Computed values

Task: estimate the hybrid DFT (HSE06) result for NbSe (No. 194).
Answer: theoretical bandgap energy 0.00 eV

Q: What does DFT (r2SCAN) give for SnPt<sub>3</sub>Te<sub>8</sub> (No. 10) (-4.5% biaxial strain in (010), no Poisson relaxation)?
A: The DOS within ~0.4 eV of E<sub>F</sub> is 0.329 states/eV per atom, the elastic strain energy is 39.82 meV/atom and the mean in-plane stress σ<sub>∥</sub> (positive = tensile) is -5.770 GPa.

Task: estimate the DFT (PBEsol) result for wurtzite CdTe (No. 186).
Answer: directional harmonic mean hole mass ⟨1/m<sub>h</sub>*⟩⁻¹ 0.167 m_e
When CdTe (F-43m) is measured, the hole mass is 0.72 mₑ (of the heavy hole).

Task: estimate the DFT (PBEsol) result for Pd<sub>6</sub>SbTe<sub>2</sub> (No. 107) (P = 10 GPa).
Answer: DOS within ~0.2 eV of E<sub>F</sub> 0.597 states/eV per atom

Task: estimate the DFT (r2SCAN) result for ordered Hf<sub>0.75</sub>Zr<sub>0.25</sub>Sb<sub>0.5</sub>As<sub>0.5</sub> (No. 164) (remark: doubtful: the average over energy may be far from the value at the Fermi level itself, and can even change the other way).
Answer: DOS within ~0.4 eV of E<sub>F</sub> 0.272 states/eV per atom

Task: estimate the MACE-MPA-0 (machine-learned potential) result for Ni<sub>5</sub>Cu<sub>4</sub>Ge<sub>2</sub>Sb (No. 156) (remark: doubtful: the cells may differ in a second way, such as a distortion that only some of them made, so their differences needn't come from the stated change; without LO-TO splitting).
Answer: top zone-centre optical mode 229 cm-1

Q: What does DFT (r2SCAN) give for ordered HgS<sub>0.25</sub>Se<sub>0.5</sub>Te<sub>0.25</sub> (No. 160) ((10-10)-plane biaxial strain: +0.75%)?
A: The lattice parameter along the a axis is 4.380 Å, the c is 43.51 Å, the D<sub>calc</sub> is 7.655 g/cm³, the mean nearest-neighbour (NN) spacing is 2.662 Å, the longest Te bond length in the first coordination shell is 2.841 Å and the perpendicular strain ε<sub>⊥</sub> along the (10-10) normal is -0.888 %.

Task: estimate the hybrid DFT (HSE06) result for ordered In<sub>0.5</sub>Ga<sub>0.5</sub>P (No. 156) ((0001)-plane biaxial strain: -3%).
Answer: lattice parameter along the a axis 3.882 Å, c 20.15 Å, D<sub>calc</sub> 4.670 g/cm³, mean nearest-neighbour (NN) spacing 2.409 Å, shortest bond length from Ga to its first coordination sphere 2.356 Å and longest Ga bond length in the first coordination shell 2.377 Å